Simulation summary

optB88-vdW run on CoAl2O4 spinel, -3.6% [110] uniaxial strain finished: net magnetization = 0.0 μB per atom
DFT (PBEsol) run on ScGaO3 (space group Cm), lattice parameters set to ScAlO3 values finished: average nearest-neighbour interatomic distance = 1.901 Å, average distance from the Ga site to its first coordination shell = 1.946 Å
GFN1-xTB (tight binding) run on Sn2Si2CGe3 (space group Amm2), +1% [010] uniaxial strain finished: mean atomic volume = 22 A^3/atom
r2SCAN+rVV10 run on ScYAlN3 (space group Imm2) finished: theoretical minimum direct band gap = 1.523 eV
DFT-LDA run on WMoTe4 (space group P-6m2) finished: Hill shear modulus = 38.99 GPa, modulus of elasticity (Hill average) = 91.36 GPa, C11 = 147.3 GPa, C12 = 30.59 GPa, C13 = 14.52 GPa
r2SCAN+rVV10 run on MgAl2HfO6 (space group R32) finished: theoretical band gap = 4.3 eV
DFT (PBEsol) run on TiWAl2 (space group I4/mmm) finished: mean atomic volume = 15 A^3/atom
MACE-MPA-0 (machine-learned potential) run on Sn5OS4 (space group I4/mmm) (remark: without LO-TO splitting) finished: top zone-centre optical mode = 242 cm⁻¹
r2SCAN meta-GGA run on Y3TiO6 (space group P-62m), -1% (0001) biaxial strain finished: net magnetization = 0.1 μB per atom
DFT (PBEsol) run on Al5BN3As3 (space group Cm), under 3 GPa finished: mean atomic volume = 14 A^3/atom
LAK run on Cd3Zn (space group Pm-3m) finished: theoretical band gap = 0.0 eV
DFT-LDA run on SnSi9 (space group I-4), lattice parameters set to GeSi9 values (remark: doubtful) finished: average electron effective mass = 0.25 m₀
HSEsol run on PdTe2 (space group Pbca), under 1 GPa finished: theoretical band gap = 0.0 eV; vs experiment: PdTe2 (C6, P-3m1) at ambient pressure: band gap 0 eV (a metal, no gap)
PET-OMat-S (machine-learned potential) run on bcc Fe (space group Im-3m), under 4 GPa finished: mean atomic volume = 11 A^3/atom; vs experiment: Fe (Im-3m) at ambient pressure: volume 11.64 Å³/atom (10 K, diffraction)
SevenNet-0 (machine-learned potential) run on WN (space group P63/mmc), +1.5% [1-100] uniaxial strain finished: strain energy per atom = 2.275 meV per atom, stress along the uniaxial loading direction (positive for tension) = 4.698 GPa
GFN1-xTB (tight binding) run on Sn2Ge3Si3 (space group Cm), -0.8% [001] uniaxial strain finished: mean atomic volume = 25 A^3/atom